We ran M05 on a Pb substitutional on In in AlInTe4Zn (I-4, No. 82) (substitution level 1/8) and found that its largest spin moment on one atom is 0.128 μB. When a neutral H interstitial in Au4Al3 (I4/mmm) (35-atom cell, from the pure elements) is calculated with r2SCAN, the formation energy is 1.0 eV. We ran LDA on a Ga substitutional on Si (10-fold site) in AuCo2Si4 (R-3m, No. 166) (substitution level 1/16) (remark: doubtful: it includes the strain energy of another functional's geometry) and found that its substitution energy is 0.8 eV. We ran PBEsol on Pd3NiSi3Ge (Pm) and found that its volume is 14 Å³/atom. When a neutral Ru-on-Ni antisite (site 2 of 3) in Nb2Ru3Ni3Al4 (P1) (36-atom cell) is calculated with r2SCAN+rVV10, the density of states within about 0.4 eV of the Fermi level is 0.493 states/eV per atom. We ran r2SCAN on a neutral Zr self-interstitial in vacancy-ordered double perovskite cesium zirconium chloride (supercell size: 36 atoms) and found that its largest shift of a host atom is 0.098 Å. We ran r2SCAN on a neutral vacancy on the Fe sublattice in AcFeO4Sr (I4mm, No. 107) (relative to the pure elements, supercell of 35 atoms) (remark: doubtful) and found that its formation energy is 3.3 eV. When Cd2SSe7Te2Zn8 (C2, No. 5) is calculated with r2SCAN, the formation energy is -0.8 eV/atom. When a slab model of the (10-11) surface of CoPt4 (around 7 Å thick, {733} surface in the parent cubic setting, substitutional Ni on the outermost Pt sites) is calculated with PBEsol, the net magnetic moment is 0.6 μB/atom. When the (100) facet of SSe5Sn5 (C2/m, No. 12) (18.3 Å thick film) is calculated with r2SCAN+SOC (remark: doubtful: it includes the strain energy of another functional's geometry), the surface energy is 0.4 J/m2. We ran r2SCAN on a neutral Sb-on-Rh antisite (5-fold site) in Ba2Rh3PdSb4 (P-4m2) (30-atom cell) and found that its mean outward shift of the defect site's first shell of neighbours is 0.259 Å and its largest shift of a host atom is 0.503 Å. We ran TASK on a Hf substitutional on Ru in CsCl-type ruthenium monosilicide (substitution level 1/16) and found that its density of states within about 0.4 eV of the Fermi level is 0.325 states/eV per atom. When the (101) surface of NbW4Mo5 (P4/mmm) (9.3 Å film) is calculated with PET-MAD-S 1.6 (machine-learned potential), the surface energy is 3.5 J/m2. We ran PET-OMat-S (machine-learned potential) on the (110) facet of IrRhW2 (P4/mmm, No. 123) (7.7 Å thick film) and found that its surface energy is 3.1 J/m2. When the (0001) facet of CoCu2Ni3 (P-3m1, No. 164) (12.2 Å thick film) is calculated with PBEsol, the mean distance to the nearest neighbour is 2.446 Å, the distance between the film's outermost nuclei is 10.18 Å and the shortest distance between two atoms is 2.406 Å. We ran AM05 on L12 CrPt3 (Pm-3m) and found that its density of states within about 0.4 eV of the Fermi level is 1.092 states/eV per atom, its spin polarisation near the Fermi level is 58.85 % and its largest spin moment on one atom is 2.659 μB. Experimentally, it has an ordered moment of 2.88 μB (for Cr, polarized neutron diffraction). When a neutral P vacancy in InGaAl2P4 (I-4) (32-atom cell) is calculated with LDA, the calculated widest gap near the Fermi level is 0.621 eV and the calculated gap between filled and empty levels is 0.000 eV. We ran r2SCAN on Al2Ca6GaIr6 (Immm, No. 71) and found that its density of states within about 0.4 eV of the Fermi level is 0.450 states/eV per atom and its energy of mixing from Ca2Ir2Ga and Ca2Ir2Al in the Immm structure is -0.098 meV/atom. When the (110) surface of HfPd2Ag (P4/mmm) (12.0 Å film) is calculated with HSE12s, the calculated band gap is 0.0 eV. We ran PBEsol on B2 AlY and found that its density of states within about 0.4 eV of the Fermi level is 0.402 states/eV per atom. We ran HSE06+D3(BJ) on GeInTe3 (P-31m, No. 162) and found that its calculated band gap is 1.1 eV. When Hf2N4NbZr (R-3m, No. 166) is calculated with r2SCAN, the lattice constant a is 3.186 Å, the lattice constant c is 31.44 Å, the density is 10.76 g/cm³, the mean distance to the nearest neighbour is 2.240 Å and the shortest distance between two atoms is 2.219 Å. When KNb2O9Rb2Ta (P3m1, No. 156) is calculated with N12, the calculated band gap is 2.6 eV. We ran PBEsol on Cl substituting for N in Ba3FeN3 (P63/m) (1 in 12) and found that its substitution energy is -0.7 eV.